At the optB88-vdW level, Sc2AgAsSe2 [I-4m2] shows a calculated smallest direct gap of 1.548 eV.
According to WC, TiSi3C4 [P-4m2] (at 4 GPa) has a calculated smallest direct gap of 1.251 eV.
At the HSE06 level, Ca3As2 (calcium arsenide) [P-3m1] shows a calculated smallest direct gap of 1.856 eV.
At the HSE06 level, SnGeSi6 [Pmm2] shows a calculated smallest direct gap of 0.858 eV.
At the GW (G0W0@HSE06) level, CuHg2AlTe4 (copper mercury aluminum telluride) [I-4] shows a calculated smallest direct gap of 0.979 eV.
According to r²SCAN, SnSiO4 [I-4] (at 5 GPa) has a calculated smallest direct gap of 4.059 eV.
According to DD-PBE0, Sc3In2YN6 (scandium indium yttrium nitride) [P2/m] has a calculated smallest direct gap of 1.467 eV.
According to HSE06, Zn2CaTeO6 [R3] has a calculated smallest direct gap of 3.946 eV.
At the HSE06 level, Mg3VO4 (magnesium vanadium oxide) [P2/c] (ε_biax = -3.6% in the (100) plane, all other strains zero) shows a calculated smallest direct gap of 3.928 eV, a largest on-site spin moment of 2.270 μ_B and an average in-plane stress (tensile positive) of -17.80 GPa.
According to GGA-PBEsol, NaGaSnS4 [I-4] has a calculated smallest direct gap of 2.390 eV.
At the HSE06 level, SnSi2 (tin silicide) [P2/m] shows a calculated smallest direct gap of 0.458 eV.
Experimentally, Ca2SnO4 (Pbam) at ambient pressure has a band gap of 5.05 eV. According to r²SCAN, Ca2SnO4 (calcium tin oxide) [Pbam] (at 9 GPa) has a calculated smallest direct gap of 3.829 eV.
At the HSE06 level, MgZnS2 (magnesium zinc sulfide) [P3m1] (+1% uniaxial strain parallel to [1-100]) shows a calculated smallest direct gap of 3.620 eV.
According to SCAN, HgZn4Te5 (mercury zinc telluride) [I-4m2] (at 4 GPa) has a calculated smallest direct gap of 1.078 eV.
At the GGA-PBEsol level, KLaTe2 (potassium lanthanum telluride) [R-3m] shows a calculated smallest direct gap of 2.030 eV.
At the LDA level, ZrGeO4 [Cmmm] (biaxially strained by -1.5% in the (001) plane) shows a calculated smallest direct gap of 1.105 eV.
According to mBEEF, KLaHf2O6 (potassium lanthanum hafnium oxide) [P4/mmm] has a calculated smallest direct gap of 4.034 eV.
Measurements on In6P5Sb (alloy, F-43m) find a band gap of 1.03 eV (film, 10 K, fit to optical absorption spectrum). According to HSE06, In6P5Sb [C222] has a calculated smallest direct gap of 0.943 eV.
At the mBJ level, Al5As4Sb [I-4m2] shows a calculated smallest direct gap of 1.842 eV.
At the B1WC level, BaAl2Te4 [I422] shows a calculated smallest direct gap of 2.591 eV.
At the GGA-PBEsol level, Li2Ba2ZrS5 [C2/m] (-1% biaxial strain in the (001) plane) shows a calculated smallest direct gap of 1.185 eV.
According to DD-r2SCANH, YAgSe2 (yttrium silver selenide) [P-42_1m] has a calculated smallest direct gap of 2.091 eV.
At the TASK level, ScI3 (scandium iodide) [R-3] (biaxially strained by -3% in the (0001) plane) shows a calculated smallest direct gap of 2.947 eV.
Measurements on unstrained MgTiO3 (geikielite, R-3) find a band gap of 3.7 eV. According to DD-r2SCANH, geikielite (MgTiO3) [R-3] (-4.5% uniaxial strain along [0001], other dimensions held) has a calculated smallest direct gap of 6.021 eV.